Computed values

We ran PBEsol on CaF2-type PtGa2 and found that its average volume per atom is 17 Å³ per atom. When it is measured, the volume is 17.21 Å³/atom (diffraction).
We ran PBEsol on SiGe (P3m1) (at 1 GPa) and found that its average volume per atom is 21 Å³ per atom.
When orthorhombic CoSiH3 (Cmcm) (under 4 GPa pressure) is calculated with r2SCAN+rVV10, the average volume per atom is 7 Å³ per atom.
We ran PBEsol on ZrSi3O8 (Fmm2) (+3% biaxial strain in the (100) plane) and found that its average volume per atom is 21 Å³ per atom.
When HfSnO4 (C2/m) is calculated with MACE-MPA-0 (machine-learned potential), the average volume per atom is 14 Å³ per atom.
When ZrTiO4 (R-3m) (at 3 GPa) is calculated with rigid-ion Morse (force field), the average volume per atom is 10 Å³ per atom.
We ran r2SCAN on TiGe (F-43m) and found that its average volume per atom is 25 Å³ per atom.
When cubic IrPt (Pm-3m) is calculated with PW91, the average volume per atom is 15 Å³ per atom.
We ran PET-OMat-S (machine-learned potential) on tetragonal Tl2Pb2CuO6 (I4/mmm) and found that its average volume per atom is 15 Å³ per atom.
When cubic In3GaP4 (P-43m) is calculated with PW91, the average volume per atom is 25 Å³ per atom.
When trigonal strontium magnesium niobate (Sr3MgNb2O9) (P-3m1) (under uniaxial strain of -0.5% in the [11-20] direction) is calculated with PBE, the average volume per atom is 13 Å³ per atom.
We ran PET-OMAD-S (machine-learned potential) on orthorhombic W2TeO9 (Cmmm) and found that its average volume per atom is 15 Å³ per atom.
We ran PET-OMAD-S (machine-learned potential) on orthorhombic TaMo (Cmmm) and found that its average volume per atom is 16 Å³ per atom.
We ran SevenNet-0 (machine-learned potential) on tetragonal zircon BVO (I41/amd) (under uniaxial strain of -2.4% in the [110] direction) and found that its average volume per atom is 15 Å³ per atom. As measured, unstrained BiVO4 (I41/amd) has a volume of 14.63 Å³/atom (diffraction).
When C15 YIr2 (Fd-3m) (+0.5% biaxial strain in the (001) plane) is calculated with PBEsol, the average volume per atom is 18 Å³ per atom. In experiments on unstrained YIr2 (Fd-3m), the volume is 17.58 Å³/atom (diffraction).
We ran MS2 on Te (Pm-3m) (-1.5% biaxial strain in the (110) plane) and found that its average volume per atom is 30 Å³ per atom. Experiment gives unstrained Te (P3221) a volume of 33.77 Å³/atom (diffraction).
We ran PBE on trigonal In2AlP2As (P3m1) and found that its average volume per atom is 25 Å³ per atom.
We ran PBE on tetragonal Y2CdS4 (I-42d) and found that its average volume per atom is 25 Å³ per atom.
We ran EAM (force field) on ruthenium (Ru) and found that its average volume per atom is 14 Å³ per atom. In the lab, Ru (P63/mmc) shows a volume of 13.57 Å³/atom (diffraction).
We ran SevenNet-l3i5+D3(BJ) (machine-learned potential) on β-quartz silica ((11-20) biaxial strain, ε = -2.4%) and found that its average volume per atom is 14 Å³ per atom. Experimentally, unstrained SiO2 (P6222) has a volume of 13.23 Å³/atom (diffraction).
We ran WC on yttrium hafnate pyrochlore (under 16 GPa pressure) and found that its average volume per atom is 12 Å³ per atom.
We ran PBE on trigonal C3Si5 (P3m1) and found that its average volume per atom is 12 Å³ per atom.
When MnZn2SiO5 (P4/nmm) is calculated with PBE+U, the average volume per atom is 11 Å³ per atom.
We ran PBEsol on rhombohedral Sn2SSe (R-3m) (R-3m chemical order, 50% hetero-pairs) and found that its average volume per atom is 25 Å³ per atom.
We ran PBE on orthorhombic SrCaTi2O6 (Cmmm) and found that its average volume per atom is 12 Å³ per atom.
When hexagonal CrWN2 (P-62m) is calculated with PBEsol, the average volume per atom is 9 Å³ per atom.
When tetragonal InNaO (P4/mmm) ((001) biaxial strain, ε = +0.75%) is calculated with PBE, the average volume per atom is 18 Å³ per atom.
We ran PET-OMat-S (machine-learned potential) on CoNiAl2 (Cmmm) and found that its average volume per atom is 12 Å³ per atom.
We ran rigid-ion Morse (force field) on orthorhombic Ba2TiSnO6 (Amm2) (under uniaxial strain of +2.4% in the [001] direction) (remark: doubtful) and found that its average volume per atom is 14 Å³ per atom.
When rhombohedral Mo3TaCo12 (R-3m) is calculated with SevenNet-0 (machine-learned potential), the average volume per atom is 12 Å³ per atom.
We ran PBEsol on tetragonal Na2CdSnTe4 (I-42m) and found that its average volume per atom is 30 Å³ per atom.
When rock-salt ytterbium monoselenide is calculated with r2SCAN, the average volume per atom is 25 Å³ per atom. In experiments on it, the volume is 22.67 Å³/atom (diffraction).